Computed values

compound & symmetry & case & observed & theory & calculated band-gap energy [eV] \\
\hline
tetragonal CO$_2$ & No. 136 & at 2 GPa & - & rev-vdW-DF2 & 6.42 \\
tetragonal LaVO$_4$ & - & +2.25% biaxial strain in the (001) plane & unstrained LaVO4 (monoclinic monazite, P21/c): band gap 3.4 eV (powder, 300 K, diffuse reflectance) & GGA-PBEsol & 3.05 \\